DFT results

| Formula | Space group | Case | Method | Remark | Highest Γ-point phonon frequency [1/cm] | experimental value |
|---|---|---|---|---|---|---|
| ScInW2N6 | Pm | - | SevenNet-0 (machine-learned potential) | without LO-TO splitting | 828 | - |
| Mg2ZnCdTe4 | Pm | ε_biax = -1.2% in the (001) plane | PBEsol | without LO-TO splitting | 267 | - |
| CaZnSi2 | R-3m | - | PBEsol | without LO-TO splitting | 276 | - |
| K4ZnSb2 | R-3m | +1% biaxial strain in the (10-10) plane | PET-OMAD-S+D3(BJ) (machine-learned potential) | without LO-TO splitting | 291 | - |
| Ca2CdIBr5 | Cm | under uniaxial strain of +2.4% in the [010] direction | rVV10 | without LO-TO splitting | 224 | - |
| W2AlC | P63/mmc | - | HSE06 | without LO-TO splitting | 711 | - |
| BaO | P63/mmc | - | PBEsol | without LO-TO splitting | 253 | BaO (Fm-3m): highest zone-centre phonon 146 cm⁻¹ (infrared TO mode) |
| BeMg3Se2Te2 | Pmm2 | - | r²SCAN | without LO-TO splitting | 454 | - |